Calculated properties

Calculations on D022 Pd3V (I4/mmm) (-1.2% biaxial strain in the (001) plane) with MEAM (force field) yield a cell volume per atom of 14.4 Å3/atom. As measured, unstrained Pd3V (I4/mmm) has a volume of 14.34 Å³/atom (diffraction). With rVV10, we obtain for AsB2Ga2N3 (Pmm2) (at 4 GPa) a cell volume per atom of 13.3 Å3/atom. Calculations on S4SnW (P3m1) with rev-vdW-DF2 yield a cell volume per atom of 20.5 Å3/atom. With GFN1-xTB (tight binding), we obtain for tungsten sulfide selenide (P-6m2) a cell volume per atom of 17.9 Å3/atom. Calculations on CGe3Si2 (Imm2) (-1.5% uniaxial strain along [001]) with LDA yield a cell volume per atom of 17.0 Å3/atom. Calculations on CoIrNiSi6 (P3m1) (at 4.5 GPa) with SevenNet-0 (machine-learned potential) yield a cell volume per atom of 13.6 Å3/atom. With MACE-MPA-0 (machine-learned potential), we obtain for GeO4Si (Pmn21) (+1.6% biaxial strain in the (001) plane) a cell volume per atom of 9.0 Å3/atom. Calculations on As2In3Sb (I-4m2) with MS2 yield a cell volume per atom of 30.2 Å3/atom.